How well do first-principles methods describe C5H5Br3GaN (P21/c)?

Volume: calculated: r2SCAN+D3(BJ) 16.26 Å³/atom; BEEF-vdW 18.66 Å³/atom; LDA 14.38 Å³/atom; PET-MAD-S 1.6+D3(BJ) (machine-learned potential) 16.31 Å³/atom; r2SCAN+rVV10 16.01 Å³/atom; rVV10 16.1 Å³/atom; HSE06+D3(BJ) 16.1 Å³/atom | lab: 16.45 Å³/atom (123 K, diffraction)